formula & space group & case & theory & result & experimental value \\
\hline
monoclinic NaHfON & P2_1/m, #11 & - & DFT (r2SCAN) & net moment 0.00 μB/atom & - \\
monoclinic Cs3BiCl6 (cesium hexachlorobismuthate(III)) & P2_1/c, #14 & - & r2SCAN+rVV10 & volume 37.9 Å³/atom & Cs3BiCl6 (C2/c): volume = 36.04 Å³/atom (diffraction) \\
monoclinic Ba2Hg2O3I2 & C2/m, #12 & - & DFT (LDA) & density 7.33 g/cm³ & - \\
cubic KLaTc2O6 & Fm-3m, #225 & - & DFT (r2SCAN) & largest atomic moment 1.42 μB; magnetisation 0.00 T; lead of parallel spins over the best other order -433.2 meV per magnetic atom & - \\
CdZn3Te4 & P-4m2 & - & DFT (r2SCAN) & density 5.64 g/cm³; energy above competing phases 9 meV/atom; cohesive energy 2.38 eV/atom & - \\
tetragonal CsAl2I7 & I4_1md, #109 & - & DFT (PBE) & theoretical least direct gap 3.41 eV & - \\
CaTiF6 & Fm-3m & - & PBE0 & net moment 0.00 μB/atom & - \\
Be3Fe2Zr3O12 & Ia-3d & - & r2SCAN+U & shear modulus 118 GPa; Young's modulus 301 GPa & - \\
hexagonal ZnBe2N2 & P6_3mc, #186 & - & DFT (PBEsol) & volume 8.1 Å³/atom & - \\
tetragonal CeFe2P2 & I4/mmm, #139 & - & DFT (r2SCAN) & net moment 0.06 μB/atom & - \\
tetragonal Ag6Te & P4/mmm, #123 & - & r2SCAN+rVV10 & energy of formation 0.04 eV/atom & - \\
PdSnSb & F-43m & - & DFT (r2SCAN) & energy of formation -0.27 eV/atom & - \\
orthorhombic KCuF4 & Cmcm, #63 & - & DFT (r2SCAN) & net moment 0.00 μB/atom & - \\
cubic ordered Cs0.75Rb0.25I & Im-3m, #229 & - & hybrid DFT (HSE06) & theoretical band gap 4.52 eV & - \\
triclinic CH2SCl4 & P-1, #2 & - & r2SCAN+D4 & density 2.03 g/cm³ & - \\
orthorhombic Li2NiO2 & - & - & DFT (r2SCAN) & Bader charge of O -1.33 e & - \\
hexagonal TiCrC2 & P6_3/mmc, #194 & - & DFT (r2SCAN) & energy of formation -0.43 eV/atom & - \\
tetragonal LiSc(SO4)2 & P4_2/m, #84 & - & DFT (r2SCAN) & energy of formation -2.16 eV/atom & - \\
cubic LiCa2Ga & Fm-3m, #225 & element: Li & DFT (PBE) & mean binding energy of the Li 0.44 eV per atom; mean voltage for removing all the Li 0.44 V; swelling with the Li, against the emptied crystal 5.4 %; energy above rivals with all the Li removed 130 meV per atom & - \\
NaNbN2 & R-3m & - & derived from r2SCAN and from the RPA on formation and cohesion (on PBE's orbitals) & correction by the RPA to the formation energy 0.16 eV per atom & - \\
B2H5Cl & P21 & - & r2SCAN+D4 & theoretical least direct gap 5.69 eV & - \\
rhombohedral Lu2Mg2Ni12As3 & R-3m, #166 & - & DFT (r2SCAN) & energy of formation -0.31 eV/atom & - \\
monoclinic KCuSe & P2_1/c, #14 & - & r2SCAN+rVV10 & volume 24.3 Å³/atom & KCuSe (P63/mmc): volume = 24.06 Å³/atom (diffraction) \\
monoclinic FeSeBr7 & Pc, #7 & - & r2SCAN+rVV10 & theoretical band gap 1.83 eV & - \\